{"compound": "SnTiSe₄", "space_group": "P3m1", "method": "DFT-HSE06", "theoretical widest gap near the Fermi level [eV]": 0.451, "theoretical gap between filled and empty levels [eV]": 0.451}
{"compound": "calcite-type GaBO3", "space_group": "R-3c", "system": "Sn substituting for Ga, 1 in 8", "method": "DFT-r2SCAN", "theoretical widest gap near the Fermi level [eV]": 3.250, "theoretical gap between filled and empty levels [eV]": 0.303}
{"compound": "Al₃As₂Sb", "space_group": "Imm2", "system": "Si_Sb defect, site fraction 1/5", "method": "PBE+D3(BJ)", "theoretical widest gap near the Fermi level [eV]": 0.920, "theoretical gap between filled and empty levels [eV]": 0.000}
{"compound": "ZnMgO₂", "space_group": "P4/mmm", "system": "neutral Mg_Zn defect, (001)-oriented, in-plane biaxial strain of -0.75%, supercell size 32 atoms", "method": "optB88-vdW", "theoretical widest gap near the Fermi level [eV]": 1.931, "theoretical gap between filled and empty levels [eV]": 1.931, "expt.": "Mg0.5Zn0.5O (alloy): band gap = 4.5 eV (film, metastable solid solution)"}
{"compound": "GeS", "system": "Sb_S defect in a sheet, 25% Sb doping", "method": "PW91", "theoretical widest gap near the Fermi level [eV]": 0.328, "theoretical gap between filled and empty levels [eV]": 0.000}
{"compound": "CuNaO₂", "space_group": "Cmcm", "system": "neutral V_O defect, simulation box of 32 atoms", "method": "MS2", "theoretical widest gap near the Fermi level [eV]": 0.873, "theoretical gap between filled and empty levels [eV]": 0.873}
{"compound": "LaRbS₂", "space_group": "R3̄m", "system": "Se_S defect, site fraction 1/14", "method": "LAK", "theoretical widest gap near the Fermi level [eV]": 3.087, "theoretical gap between filled and empty levels [eV]": 3.087, "expt.": "LaRbS2 (R-3m): band gap = 3.84 eV (doped, band edge in photoluminescence excitation)"}
{"compound": "CdTe", "space_group": "P3m1", "method": "DFT-PBEsol", "theoretical widest gap near the Fermi level [eV]": 0.682, "theoretical gap between filled and empty levels [eV]": 0.682, "expt.": "CdTe (F-43m): band gap = 1.56 eV (bulk)"}
{"compound": "TiSiN2O", "space_group": "Cc", "method": "PBE0", "theoretical widest gap near the Fermi level [eV]": 4.564, "theoretical gap between filled and empty levels [eV]": 4.564}
{"compound": "GeSi2", "space_group": "Cm", "method": "GFN1-xTB (tight binding)", "theoretical widest gap near the Fermi level [eV]": 0.276, "theoretical gap between filled and empty levels [eV]": 0.276}
{"compound": "Ge₃Si₃N₈", "space_group": "Pm", "method": "HSE06@PBE", "theoretical widest gap near the Fermi level [eV]": 4.819, "theoretical gap between filled and empty levels [eV]": 4.819}
{"compound": "BiSb₃SeTe₅", "space_group": "Cm", "system": "neutral V_Sb defect (site 3 of 3), simulation box of 30 atoms", "method": "DFT-HSE06", "theoretical widest gap near the Fermi level [eV]": 0.388, "theoretical gap between filled and empty levels [eV]": 0.000}
{"compound": "Zn₄RbAs₃", "space_group": "P4/mmm", "method": "HSEsol", "theoretical widest gap near the Fermi level [eV]": 0.651, "theoretical gap between filled and empty levels [eV]": 0.651, "expt.": "band gap = 0.58 eV (polycrystal, Arrhenius fit of intrinsic resistivity above 595 K)"}
{"compound": "HfTi3O8", "space_group": "Cmmm", "method": "DFT-PBE", "theoretical widest gap near the Fermi level [eV]": 1.952, "theoretical gap between filled and empty levels [eV]": 1.952}
{"compound": "AlGa₃P₄", "space_group": "P3m1", "system": "Si_Ga defect (site 2 of 3), 8.33% Si doping", "method": "DFT-HSE06", "theoretical widest gap near the Fermi level [eV]": 1.650, "theoretical gap between filled and empty levels [eV]": 0.000}
{"compound": "Al₄InP₃As₂", "space_group": "Cm", "system": "neutral V_P defect (next to 3 Al and 1 In), simulation box of 30 atoms", "method": "revPBE", "theoretical widest gap near the Fermi level [eV]": 0.287, "theoretical gap between filled and empty levels [eV]": 0.000}
{"compound": "Al₈P₃As₅", "space_group": "Pm", "method": "DFT-HSE06", "theoretical widest gap near the Fermi level [eV]": 1.997, "theoretical gap between filled and empty levels [eV]": 1.997}
{"compound": "ZnBe₃O₄", "space_group": "I4̄2m", "system": "neutral V_Be defect (site 2 of 2), (001)-oriented, in-plane biaxial strain of +0.5%, supercell size 40 atoms", "method": "DFT-r2SCAN", "theoretical widest gap near the Fermi level [eV]": 4.895, "theoretical gap between filled and empty levels [eV]": 0.000}
{"compound": "BN", "space_group": "Cmc2₁", "system": "Si_N defect, biaxial ε∥ = +1% on (112̄0), doping level 1/16", "method": "WC", "theoretical widest gap near the Fermi level [eV]": 2.780, "theoretical gap between filled and empty levels [eV]": 0.146, "expt.": "undoped BN (phase not stated): band gap = 6.0 eV"}
{"compound": "Y2GaInN4", "space_group": "R-3m", "system": "neutral Y interstitial, 32-atom cell", "method": "WC", "theoretical widest gap near the Fermi level [eV]": 0.484, "theoretical gap between filled and empty levels [eV]": 0.000}
{"compound": "InSrAs", "space_group": "P3m1", "method": "BLYP+D3", "theoretical widest gap near the Fermi level [eV]": 0.606, "theoretical gap between filled and empty levels [eV]": 0.606}
{"compound": "rutile-type SiO₂", "system": "N_O defect, biaxial ε∥ = +1% on (001), doping level 1/16", "method": "DFT-PBE", "theoretical widest gap near the Fermi level [eV]": 3.860, "theoretical gap between filled and empty levels [eV]": 0.714, "expt.": "undoped SiO2 (P42/mnm): optical gap = 8.75 eV (single crystal, 290 K, optical absorption threshold)"}
{"compound": "wolframite-type ScTaO4", "space_group": "P2/c", "system": "Ca substituting for Sc, 1 in 4", "method": "AM05", "theoretical widest gap near the Fermi level [eV]": 4.007, "theoretical gap between filled and empty levels [eV]": 0.000}
{"compound": "cubic perovskite RbMnF3", "space_group": "Pm-3m", "system": "Cr substituting for Mn, 1 in 8", "method": "DFT (LDA)", "theoretical widest gap near the Fermi level [eV]": 1.260, "theoretical gap between filled and empty levels [eV]": 0.000}
{"compound": "ZrHf₃O₈", "space_group": "Pmm2", "system": "neutral Zr_Hf defect (site 1 of 2), simulation box of 48 atoms", "method": "DFT-PBE", "theoretical widest gap near the Fermi level [eV]": 4.487, "theoretical gap between filled and empty levels [eV]": 4.487}
{"compound": "MoW₂S₅Te", "space_group": "Cm", "system": "neutral V_S defect (site 1 of 5), simulation box of 27 atoms", "method": "r²SCAN+D3(BJ)", "theoretical widest gap near the Fermi level [eV]": 0.444, "theoretical gap between filled and empty levels [eV]": 0.444}
{"compound": "Zn₂CdMgO₄", "space_group": "Pm", "system": "Cu_Zn defect (site 1 of 2), 25% Cu doping", "method": "DFT-HSE06", "theoretical widest gap near the Fermi level [eV]": 2.205, "theoretical gap between filled and empty levels [eV]": 2.205, "net spin moment of the cell [μB]": 1, "largest spin moment on one atom [μB]": 0.777}
{"compound": "Cd4S3Se", "space_group": "P3m1", "system": "Au substituting for Cd (site 4 of 4), 25% Au", "method": "HSE06+D3(BJ)", "theoretical widest gap near the Fermi level [eV]": 0.470, "theoretical gap between filled and empty levels [eV]": 0.000}
{"compound": "SiGe₇", "space_group": "P4̄3m", "method": "r²SCAN0", "theoretical widest gap near the Fermi level [eV]": 1.632, "theoretical gap between filled and empty levels [eV]": 1.632}
{"compound": "Cu3NbSe2S2", "space_group": "Cmm2", "system": "neutral Cu vacancy (site 2 of 2), 32-atom cell", "method": "DFT-PBEsol", "theoretical widest gap near the Fermi level [eV]": 1.392, "theoretical gap between filled and empty levels [eV]": 0.000}
{"compound": "alpha-Ga₄GeO₈", "method": "DFT (LDA)", "theoretical widest gap near the Fermi level [eV]": 2.126, "theoretical gap between filled and empty levels [eV]": 2.126}
{"compound": "ScY₃O₆", "space_group": "R3", "system": "Ba_Y defect (site 1 of 3), site fraction 1/9", "method": "DFT-PBE", "theoretical widest gap near the Fermi level [eV]": 4.296, "theoretical gap between filled and empty levels [eV]": 0.000}